Simulation summary

At the r2SCAN level, FeSi (iron monosilicide) (space group Pm-3m) (uniaxial [001] strain of -0.5%) shows a calculated VBM–CBM gap of 0.0 eV. Experimentally, unstrained FeSi (ε, B20, P213) has a band gap of 0.06 eV.
According to r2SCAN, Al2CuIr (space group Cmme) (at a pressure of 1.5 GPa) has a calculated VBM–CBM gap of 0.0 eV.
At the HSE06 level, Ag2GeS2Te (space group Imm2) (under +4.5% shear between [001] and [100]) shows a calculated VBM–CBM gap of 1.1 eV.
At the r2SCAN level, Ag5Pd4 (space group C2/m) ((001)-plane biaxial strain: -0.75%) shows a calculated VBM–CBM gap of 0.0 eV.
At the HSE06 level, ordered Sr2Zn0.5Cd0.5Pb2OS6 (space group P-4) shows a calculated VBM–CBM gap of 2.0 eV.
At the DSH level, In2BaTe4 (space group I422) shows a calculated VBM–CBM gap of 1.9 eV.
According to r2SCAN50, PbCd2S3 (space group C2/c) has a calculated VBM–CBM gap of 3.2 eV.
At the HSE06 level, AlNiGe (space group F-43m) shows a calculated VBM–CBM gap of 0.0 eV.
According to HSE06+D3(BJ), Sn3S2Se2Te2 (space group P-3m1) (P3m1 atomic arrangement with 17% mixed pairs) has a calculated VBM–CBM gap of 0.0 eV.
At the r2SCAN level, SrHg4As2 (space group R-3m) shows a calculated VBM–CBM gap of 0.0 eV.
At the LDA level, BF2 (space group P21/c) (at 0.5 GPa) shows a calculated VBM–CBM gap of 4.6 eV.
At the mBJ level, MoS2 (molybdenum disulphide) (space group P-6m2) shows a calculated VBM–CBM gap of 1.3 eV.
According to HSE06, TaRb3S4 (space group I-43m) has a calculated VBM–CBM gap of 3.6 eV.
According to mTASK, C11H15CuCl2N2O2 (space group P1) has a calculated VBM–CBM gap of 0.9 eV.
At the GW (G₀W₀@r2SCAN) level, Ti2N2S (space group Cmc2_1) (uniaxial [001] strain of +2%) (remark: doubtful: the step to a band edge, which was taken from another method's bands, may not hold here) shows a calculated VBM–CBM gap of 2.7 eV.
At the LDA level, ordered Sn2PbS0.5Te2.5 (space group P3m1) (uniaxial [11-20] strain of +1.5%) (remark: doubtful: the cells may differ in a second way, such as a distortion that only some of them made, so their differences needn't come from the stated change) shows a calculated VBM–CBM gap of 0.2 eV.
According to r2SCAN, CdNi2Sc (space group Fm-3m) has a calculated VBM–CBM gap of 0.0 eV.
At the PBEsol+D3 level, C10H4P2S2 (space group P21/c) shows a calculated VBM–CBM gap of 1.2 eV.
At the LDA level, MnS2 (manganese disulfide) (space group P-3m1) shows a calculated VBM–CBM gap of 0.0 eV. When MnS2 (Pa-3) is measured, the band gap is 2.0 eV (approximate value quoted from Zhou et al.).
At the vdW-DF-C09 level, Bi4LiPt3Sr2 (space group P-4m2) shows a calculated VBM–CBM gap of 0.0 eV.
According to HSE06, Lu2Sc3Ga2N7 (space group I4mm) has a calculated VBM–CBM gap of 1.1 eV.
According to MS1, Ga8As3Sb5 (space group P3m1) (+2.25% shear strain between [11-20] and [1-100]) has a calculated VBM–CBM gap of 0.0 eV.
At the optB88-vdW level, Ga2CuPtSr (space group P4/nmm) ((001)-plane biaxial strain: +1.5%) shows a calculated VBM–CBM gap of 0.0 eV.
At the rev-vdW-DF2 level, SrZnBiF (space group P4/nmm) (+1.5% biaxial strain in the (001) plane, other dimensions held) shows a calculated VBM–CBM gap of 0.0 eV.
At the r2SCAN+D3(BJ) level, C28H12F4N4O2S2 (space group P-1) shows a calculated VBM–CBM gap of 0.4 eV.
According to M06-SX, Al6CoGe2 (space group P-6) has a calculated VBM–CBM gap of 0.0 eV.
At the B1WC level, Bi2Mg2SrO8 (space group R-3) shows a calculated VBM–CBM gap of 2.2 eV.
According to r2SCAN+D3(BJ), ordered Hf0.6Ti0.4Se1.8Te0.2 (space group P3m1) (uniaxial [11-20] strain of -4.5%) has a calculated VBM–CBM gap of 0.0 eV.
According to HSE06, HfRh4In2Si (space group P4/mmm) (+1% biaxial strain in the (001) plane) has a calculated VBM–CBM gap of 0.0 eV.
At the r2SCAN level, ordered BaAl0.5Ga0.5SnH (space group P3m1) (uniaxial [0001] strain of +2.25%) shows a calculated VBM–CBM gap of 0.7 eV.
According to LDA+U, NbVO4 (space group Cmm2) (uud state) has a calculated VBM–CBM gap of 0.0 eV.
According to HSE06@PBE, LaAgRb2Cl6 (space group Fm-3m) ((110)-plane biaxial strain: +0.75%) has a calculated VBM–CBM gap of 4.8 eV.